According to DFT-r2SCAN, SbTaO4 (space group Pnc2) has a V/N of 13 Å3/atom. Experimentally, SbTaO4 (Pnna) has a volume of 13.37 Å³/atom (diffraction).
According to r2SCAN0, In2AlBAs4 (space group Amm2) (+1.5% isotropic strain within the (001) plane) has a V/N of 23 Å3/atom.